Simulation summary

NH4Cl [P-43m] by optB88-vdW → c33 48.4 GPa, c44 14.9 GPa, c66 14.9 GPa
Zr5Pb3 [P63/mcm] by MS2 → V/N 23.2 Å³/atom [experimental value: volume = 23.04 Å³/atom (diffraction)]
BaMgF4 [Cmc21] by r2SCAN+rVV10 → theoretical bandgap energy 8.04 eV [experimental value: optical gap = 9.5 eV (absorption onset from transmission and excitation spectra)]
rocksalt neodymium nitride by BEEF-vdW → V/N 17.4 Å³/atom [experimental value: volume = 16.87 Å³/atom (diffraction)]
3R-silver gallium oxide by BEEF-vdW → G_iso 43.4 GPa, E_iso 117 GPa, aggregate Poisson's ratio 0.346, c11 209 GPa, c12 76.4 GPa, c13 57.9 GPa
matlockite-type strontium fluorochloride by PBE+D3 → bulk modulus K 52 GPa [experimental value: bulk modulus = 53.7 GPa]
C15 NbCr2 [Fd-3m] by r2SCAN+D3 → c33 318 GPa, c44 75.1 GPa, c66 75.1 GPa
rutile ZnF2 [P42/mnm] by rev-vdW-DF2 → V/N 11.9 Å³/atom [experimental value: volume = 11.56 Å³/atom (diffraction)]
tremolite Ca2Mg5Si8O22(OH)2 by DFT-LDA (remark: of the electrons alone, at long wavelengths) → refractive index 1.68, optical birefringence 0.0331 [experimental value: refractive index = 1.61 (tremolite, at 589 nm), size of the birefringence = 0.026 (tremolite, at 589 nm)]
half-Heusler TiNiSn [F-43m] by revPBE → V/N 17.9 Å³/atom [experimental value: volume = 17.44 Å³/atom (diffraction)]
Dy4GaSbS9 [Aea2], on the r2SCAN structure by G0W0 and the Bethe-Salpeter equation, for the lowest exciton, which may be dark or indirect (remark: 4f levels left out) → theoretical optical band gap energy 3.19 eV [experimental value: band gap = 2.58 eV (orthorhombic)]
Tl2Hg3Se4 [C2/c] by vdW-DF3-opt2 → formation enthalpy -0.23 eV/atom
LaPdBi [F-43m] by revPBE+D3 → length of lattice vector a 6.827 Å [experimental value: a = 6.82 Å]
δ′-LiAl3 [Pm-3m] by r2SCAN+D4 → formation enthalpy -0.07 eV/atom
GaNb4S8 [F-43m] by PBE0 → theoretical bandgap energy 0.00 eV [experimental value: band gap = 0.13 eV (cubic lacunar spinel, single crystal, 300 K, infrared reflectivity)]
CaTa2O6 [Pnma] by B3LYP → length of lattice vector a 11.213 Å, lattice parameter b 7.559 Å, c-axis length 5.423 Å [experimental value: a = 11.068, b = 7.505, c = 5.378 Å (diffraction, on the paper's own axes)]
UAs2 (uranium diarsenide) [P4/nmm] by B3LYP (remark: in its own antiferromagnetic order) → magnetic moment 0.00 Bohr magnetons per atom
Cu3N (copper nitride) [Pm-3m] by vdW-DF2 → length of lattice vector a 3.940 Å [experimental value: a = 3.81 Å (D0_9)]
CsCl-type ScRu by r2SCAN meta-GGA → V/N 16.3 Å³/atom [experimental value: volume = 16.43 Å³/atom (diffraction)]
Ba3Tb2P4S16 [Pbcn] by rev-vdW-DF2 → V/N 24.6 Å³/atom [experimental value: volume = 24.74 Å³/atom (293 K, diffraction)]
Ca2MgSi2O7 (dicalcium magnesium disilicate) [P-421m] by BLYP → V/N 13.4 Å³/atom [experimental value: volume = 12.93 Å³/atom (diffraction)]
BaMnF4 [Cmc21] by vdW-DF2 (remark: in its own antiferromagnetic order) → magnetic moment 0.00 Bohr magnetons per atom
tetragonal sodium borohydride [P42/nmc] by PBE0 → length of lattice vector a 4.333 Å, c-axis length 5.836 Å [experimental value: a = 4.332, c = 5.869 Å (10 K, neutron powder diffraction)]
Cr23C6 [Fm-3m] by r2SCAN meta-GGA → length of lattice vector a 10.715 Å [experimental value: a = 10.6 Å]